Computed values

Calculations on In2BP3 (P3m1) with MACE-MPA-0 (machine-learned potential) yield an atomic volume of 21.6 Å3/atom.
With DFT (PBE), we obtain for tetragonal Mg2 Pb3 Se5 (I4/mmm, No. 139) (ε = +1.6% along [100], all other strain components zero) an average nearest-neighbor distance of 2.800 Å, a minimum first-shell coordination distance d_min of Mg of 2.634 Å and a largest Mg–ligand distance in the first coordination shell of 3.050 Å.
With DFT (PBEsol), we obtain for rhombohedral ordered Cd0.5Zn0.5SnO3 (R3, No. 146) (in the CdZnGe2O6 lattice) a calculated band-gap energy of 1.89 eV.
Calculations on pentlandite Co9S8 (-3% uniaxial deformation along [001]) with DFT-LDA yield a near-Fermi-level density of states (DOS, window half-width ≈ 0.4 eV) of 0.378 states/eV per atom, an E_strain of 9.236 meV per atom and a uniaxial stress (tension positive) of -7.846 GPa.
Calculations on monoclinic Ge3 Sc2 Se3 Te3 (C2/m, No. 12) (+1.6% uniaxial deformation along [001]) with DFT (PBE) yield an a-axis length of 12.71 Å, a lattice parameter b of 5.778 Å, a lattice parameter c of 8.273 Å, a crystallographic density Dx of 5.297 g/cc, an average nearest-neighbor distance of 2.793 Å and a minimum first-shell coordination distance d_min of Sc of 2.729 Å.
With vdW-DF, we obtain for rhombohedral Pt1 S8 Sn3 (R-3m, No. 166) a directional harmonic mean hole mass ⟨1/mh*⟩⁻¹ of 1.853 m_0.
With DFT (PBEsol), we obtain for trigonal ordered HgS0.5Se0.5 (P3m1, No. 156) (remark: without LO-TO splitting) a highest Γ-point phonon frequency of 268 1/cm.
With PBEsol+U, we obtain for trigonal Ge1 O8 Si2 Ti1 (P3m1, No. 156) (under 15 GPa) a conduction-band effective mass of 0.87 m_0.
Calculations on B2 NiAl (-1% uniaxial deformation along [111]) with EAM (force field) yield an E_strain of 0.710 meV per atom and a uniaxial stress (tension positive) of -1.741 GPa.
With DFT (PBEsol), we obtain for monoclinic Hf5 N6 Zr1 (P2/m, No. 10) (-0.5% uniaxial deformation along [010]) a near-Fermi-level density of states (DOS, window half-width ≈ 0.4 eV) of 0.292 states/eV per atom, an E_strain of 0.345 meV per atom and a uniaxial stress (tension positive) of -1.831 GPa.
With mBJ, we obtain for orthorhombic Mg1 Na2 Se2 (Ibam, No. 72) a conduction-band effective mass of 0.32 m_0.
Calculations on rhombohedral Al1 Ca2 Nb1 S6 (R3, No. 146) with PET-OMat-S (machine-learned potential) yield a Hill shear modulus of 22.05 GPa, an isotropic Young's modulus in the Voigt–Reuss–Hill (VRH) scheme of 56.59 GPa, a stiffness matrix element C11 of 95.21 GPa, a stiffness matrix element C12 of 40.52 GPa, a stiffness matrix element C13 of 19.58 GPa and a stiffness matrix element C33 of 59.93 GPa.
Calculations on Ta2NbSe2Te4 (Cm) with PBE+D3(BJ) yield an atomic volume of 23.5 Å3/atom.
With DFT (PBE), we obtain for cubic Au1 Cd1 Lu6 (Pm-3, No. 200) a crystallographic density Dx of 10.91 g/cc, an average nearest-neighbor distance of 3.028 Å, an a-axis length of 5.914 Å and an average nearest-neighbor distance at the 12-coordinate Cd site of 3.311 Å.
With DFT (PBE), we obtain for orthorhombic Al1 Co2 Fe1 (Cmcm, No. 63) (remark: doubtful: it includes the strain energy of another functional's geometry) an E_f of -0.33 eV atom⁻¹. When Al1 Co2 Fe1 (alloy, Pm-3m) is measured, the formation enthalpy is -90 kJ/mol (298 K, high-temperature direct synthesis calorimetry).
Calculations on monoclinic ordered CdSe0.4Te0.6 (Cm, No. 8) with SevenNet-0 (machine-learned potential) yield an E_f of -0.54 eV atom⁻¹.
With r²SCAN+rVV10, we obtain for Ti2ZnSn (Pmmm) (at 6 GPa) an atomic volume of 16.2 Å3/atom.
With DFT (PBE), we obtain for monoclinic Co3 Ge1 Pd1 Si1 (Pm, No. 6) a near-Fermi-level density of states (DOS, window half-width ≈ 0.4 eV) of 0.834 states/eV per atom, a spin polarization around the Fermi energy of -35.07 % and a maximum site-projected spin moment of 0.901 μB.
Calculations on tetragonal Fe1 Mn1 Ni3 Pt3 (P-4m2, No. 115) with MACE-MPA-0 (machine-learned potential) yield a stiffness matrix element C44 of 114.5 GPa, a Poisson's ratio νH in the Hill approximation of 0.310, a longitudinal wave speed cL in a polycrystal of 4.956 km s⁻¹, a transverse wave speed cT in a polycrystalline solid of 2.599 km s⁻¹ and a Debye temperature from elastic constants of 364.9 K.
Calculations on orthorhombic Nb1 O4 W1 (Cmmm, No. 65) with PET-MAD-S 1.6 (machine-learned potential) (remark: without LO-TO splitting) yield a highest Γ-point phonon frequency of 715 1/cm.
With r2SCAN meta-GGA, we obtain for rhombohedral C6 Nb5 Ta1 (R32, No. 155) (under 3 GPa) an atomic volume of 11.5 Å3/atom.
With DFT-LDA, we obtain for RuRhCo2 (P3m1) (+1.5% biaxial strain in the (0001) plane, other dimensions held) a total magnetic moment per atom of 0.69 μB/atom.
With DFT (PBE), we obtain for hexagonal As1 Ca1 Hg1 (P6_3/mmc, No. 194) (remark: doubtful: the cell is unstable against strain in DFT) a stiffness matrix element C11 of 61.28 GPa, a stiffness matrix element C12 of 123.0 GPa, a stiffness matrix element C13 of 25.68 GPa, a stiffness matrix element C33 of 57.68 GPa and a stiffness matrix element C44 of 25.54 GPa.
With rev-vdW-DF2, we obtain for orthorhombic Ge1 Mg1 O2 (Cmc2_1, No. 36) (+1.5% uniaxial deformation along [010]) a largest Ge–ligand distance in the first coordination shell of 2.195 Å and an average transverse strain of -0.394 %.